At the PET-MAD-S 1.6 (machine-learned potential) level, orthorhombic ordered Mg0.5Cd0.5F2 [Cmmm] ((001) plane strained biaxially by +0.5%) shows a volume of 13.1 Å³ per atom.
According to PBEsol, WTeMo2O12 [P4] (-2.25% biaxial strain in the (100) plane) has a volume of 12.7 Å³ per atom.
According to PBEsol, cubic Ni1 Si1 Ti1 [F-43m] has a volume of 14.0 Å³ per atom. When Ni1 Si1 Ti1 (Pnma) is measured, the volume is 13.19 Å³/atom (diffraction).
At the rVV10 level, monoclinic ordered W0.25Mo0.75Se3 [Pm] shows a volume of 27.8 Å³ per atom.
At the LDA level, monoclinic N3 Nb1 Ta1 Zr1 [C2/c] (+1% strain applied along the [001] axis) shows a volume of 10.8 Å³ per atom.
According to PET-OMAD-S (machine-learned potential), tetragonal Ag2 Ni1 Sn1 [P4/nmm] ((001) plane strained biaxially by -4.5%) has a volume of 15.9 Å³ per atom.
According to PET-OMAD-S (machine-learned potential), orthorhombic Si4 Ta1 W1 Zr2 [Pmmm] has a volume of 16.1 Å³ per atom.
At the SevenNet-l3i5+D3(BJ) (machine-learned potential) level, CaZrO3 [P3m1] (-1% biaxial strain in the (0001) plane) shows a volume of 12.6 Å³ per atom. In the lab, unstrained CaZrO3 (Pm-3m) shows a volume of 12.99 Å³/atom (diffraction).
At the PBEsol level, triclinic ordered Sn0.0625Ge0.3125Si0.625 [P1] (-1.2% strain applied along the [010] axis) shows a volume of 21.6 Å³ per atom.
According to PBE+U, monoclinic Co2 La1 Mn5 O12 [C2/m] has a volume of 10.6 Å³ per atom.
According to LDA, PbGePBr [Pmn21] (-2% biaxial strain in the (010) plane) has a volume of 23.3 Å³ per atom.
According to PBE+U, orthorhombic Cr1 Lu1 Na4 O5 [Cmcm] has a volume of 13.9 Å³ per atom.
At the PBE+U level, orthorhombic F8 Fe1 Li5 [Cmmm] shows a volume of 10.4 Å³ per atom.
At the PBE level, orthorhombic Co1 Fe6 Mn1 [Pmm2] (pressure: 12 GPa) shows a volume of 9.8 Å³ per atom.
According to PBE, anatase titania (+1% strain applied along the [110] axis) has a volume of 11.7 Å³ per atom. As measured, unstrained TiO2 (I41/amd) has a volume of 11.35 Å³/atom (298 K, diffraction).
At the vdW-DF-C09 level, rhombohedral ordered PtGe0.25Si0.75 [R3m] shows a volume of 15.3 Å³ per atom.
According to MACE-MPA-0+D3(BJ) (machine-learned potential), orthorhombic Ge1 O6 Si2 [C222] has a volume of 14.6 Å³ per atom.
At the LDA level, tetragonal O6 Pb1 Sr2 Ti1 [P4/mmm] shows a volume of 13.3 Å³ per atom.
According to PBE, orthorhombic Ag5 Au1 Sn2 [Pmm2] has a volume of 19.4 Å³ per atom.
According to PBE, orthorhombic Hf1 O6 Pb2 Ti1 [Amm2] (pressure: 6 GPa) has a volume of 13.1 Å³ per atom.
At the PBE level, tetragonal Ge1 Sc2 Te4 [I-4m2] shows a volume of 29.2 Å³ per atom.
According to r2SCAN, antifluorite dilithium selenide [Fm-3m] has a volume of 17.8 Å³ per atom. In the lab, Li2Se (Fm-3m) shows a volume of 18.05 Å³/atom (diffraction).
At the PBE level, beta-Sn [I41/amd] (-0.8% uniaxial strain along [110]) shows a volume of 28.3 Å³ per atom. When unstrained Sn (I41/amd) is measured, the volume is 27.06 Å³/atom (298 K, diffraction).
According to bond-order (force field), cubic ordered CdSe0.5Te0.5 [F-43m] has a volume of 30.6 Å³ per atom.
At the PBEsol level, monoclinic Au2 In3 [C2/m] shows a volume of 22.9 Å³ per atom.
At the PBE+D3(BJ) level, orthorhombic Al1 B7 N8 [Imm2] (pressure: 2 GPa) shows a volume of 9.0 Å³ per atom.
At the PBE+U level, K2Na6Mn5O10 [Cm] shows a volume of 15.8 Å³ per atom.
At the PBE+U level, CsLiWO4 [F-43m] shows a volume of 22.4 Å³ per atom.
According to PBEsol+D3(BJ), GaSb (gallium(III) antimonide) has a volume of 27.7 Å³ per atom.
At the MACE-MPA-0+D3(BJ) (machine-learned potential) level, monoclinic Al3 As5 Ga3 Sb1 [Cm] shows a volume of 23.7 Å³ per atom.
According to PBEsol, fluorite-type nickel disilicide ((111) plane strained biaxially by +1.5%) has a volume of 13.3 Å³ per atom. As measured, unstrained NiSi2 (Fm-3m) has a volume of 13.17 Å³/atom (diffraction).
According to rev-vdW-DF2, hexagonal Co1 Nb1 Se4 [P-6m2] ((0001) plane strained biaxially by -1.5%) has a volume of 19.2 Å³ per atom.